Simulation summary

DFT-PBEsol run on LuIr4Au [F-43m, cubic] finished: volume = 16.5 Å³/atom
DFT-PBEsol run on ordered ScSb0.5As0.5 [R-3m, rhombohedral] finished: bulk modulus = 82 GPa
DFT-HSE06 run on MgZnCuInS4 [I-4, tetragonal], shear strain of +4.5% between the [001] and [110] directions finished: computed smallest direct gap = 2.176 eV
MACE-MPA-0 (machine-learned potential) run on Sr4Zr3PbO12 [Im-3m, cubic] finished: lowest optical phonon at the zone centre (negative if imaginary) = -171.2 cm⁻¹
PET-MAD-S 1.6 (machine-learned potential) run on LiTaIrAl [F-43m, cubic], +4.5% isotropic strain within the (001) plane finished: volume = 15.0 Å³/atom
DFT-PBEsol run on Rb2YScS4 [P-3m1] finished: bulk modulus = 49 GPa
DFT-HSE06 run on W2Mo [Cmcm, orthorhombic] finished: density of states within about 0.2 eV of the Fermi level = 0.369 states/eV per atom
r²SCAN0 run on BiTeF [P3m1, trigonal] finished: computed smallest direct gap = 2.483 eV
DFT-HSE06 run on KLu2TaO6 [C2/m, monoclinic] finished: energy of formation = -3.15 eV/atom
DFT-HSE06 run on Y2In2BN5 [R-3m, rhombohedral] (remark: doubtful: two programs disagree under PBEsol) finished: energy of formation = -0.14 eV/atom
r²SCAN+D3(BJ) run on ordered InPSTe2.5Se0.5 [P1, triclinic] (remark: doubtful) finished: mean electronic relative permittivity = 8.150, long-wavelength refractive index (mean over directions) = 2.855
HISS run on CaZnO2 [P3121, trigonal] finished: computed band gap = 4.91 eV
DFT-r2SCAN run on B7P2Bi3Sb2 [R3m, rhombohedral], at p = 7.5 GPa finished: change in volume = -6.151 %
DFT-r2SCAN run on TiNiCuAl [F-43m, cubic] finished: volume = 12.9 Å³/atom
r²SCAN+D3(BJ) run on ScSeCl [P63mc] finished: lattice constant a = 3.774 Å, lattice constant c = 12.05 Å, density = 3.561 g/cm³, mean distance to the nearest neighbour = 2.615 Å, mean distance from Sc to its 6 nearest neighbours = 2.625 Å
r²SCAN+D3(BJ) run on In2BiSbS2 [Cm, monoclinic], uniaxial [010] strain of -1% finished: lowest optical phonon at the zone centre (negative if imaginary) = 43.39 cm⁻¹
DFT-PBEsol run on GaAlB3N5 [R3m], +1.5% biaxial strain in the (0001) plane finished: static permittivity = 10.3
r²SCAN+SOC run on ordered Mg0.25Hg0.75S0.5Se0.5 [R-3m, rhombohedral] (remark: doubtful: it includes the strain energy of another functional's geometry) finished: energy of formation = -0.46 eV/atom
optB88-vdW run on WAl [P4/nmm, tetragonal] finished: density of states within about 0.4 eV of the Fermi level = 0.503 states/eV per atom
GFN1-xTB (tight binding) run on Al6P5As [P-4m2, tetragonal], uniaxial [001] strain of -0.8% finished: volume = 21.4 Å³/atom
DFT-PBEsol run on Ba2MnH7 [Cm, monoclinic] finished: transverse speed of sound in a polycrystal = 1.620 km/s, elastic Debye temperature = 233.0 K
vdW-DF3-opt2 run on HfTi2 [P6/mmm, hexagonal], cell parameters taken from HfZr2 finished: density of states within about 0.2 eV of the Fermi level = 1.087 states/eV per atom, mean Fermi velocity = 2.049 10⁵ m/s
PET-MAD-S 1.6 (machine-learned potential) run on ZnTe [P6422, hexagonal] (remark: without LO-TO splitting) finished: top optical phonon = 189 cm-1; vs observed: ZnTe (zinc blende, F-43m): highest zone-centre phonon = 177 cm⁻¹ (single crystal, 300 K, off-resonance Raman)
DFT-r2SCAN run on Rb2ZnGeSe4 [I-42m] finished: lowest optical phonon at the zone centre (negative if imaginary) = 52.98 cm⁻¹, mean electronic relative permittivity = 4.880, long-wavelength refractive index (mean over directions) = 2.209, birefringence (extraordinary less ordinary index) = 0.298
DFT-HSE06 run on Ba2CN2Br2 [C2/m] finished: volume = 27.0 Å³/atom
r²SCAN+rVV10 run on SiP [P-3m1, trigonal] finished: lowest optical phonon at the zone centre (negative if imaginary) = 114.1 cm⁻¹, mean lattice thermal conductivity at 300 K = 76.84 W/(m K), lattice thermal conductivity across the c axis at 300 K = 113.5 W/(m K), lattice thermal conductivity along the c axis at 300 K = 3.535 W/(m K), mean lattice thermal conductivity at 300 K with a single isotope of each element = 78.87 W/(m K)
DFT-PBEsol run on HfOSe [P4/nmm, tetragonal] finished: computed band gap = 0.75 eV
DFT-r2SCAN run on Hf2TiMnAl3 [P6mm, hexagonal], uniaxial [11-20] strain of +1% (remark: doubtful) finished: lattice constant a = 5.224 Å, lattice constant c = 5.117 Å, density = 7.380 g/cm³, mean distance to the nearest neighbour = 2.667 Å, shortest distance from Hf to its first shell of neighbours = 2.957 Å, longest distance from Hf to its first shell of neighbours = 3.302 Å
MACE-MPA-0 (machine-learned potential) run on InSiO3 [P-31m] finished: elastic constant C44 = 44.15 GPa, highest zone-centre vibration of the computed cell = 818.4 cm⁻¹, Poisson's ratio (Hill average) = 0.277, longitudinal speed of sound in a polycrystal = 6.198 km/s, transverse speed of sound in a polycrystal = 3.445 km/s, elastic Debye temperature = 472.4 K
DFT-r2SCAN run on Pd4AuAl [P-1, triclinic] finished: computed band gap = 0.00 eV
MVS run on TiNbSi [P4/nmm, tetragonal] finished: density of states within about 0.2 eV of the Fermi level = 0.511 states/eV per atom
DFT-PBEsol run on Cd6SeS5 [P-62m] (remark: without LO-TO splitting) finished: top optical phonon = 249 cm-1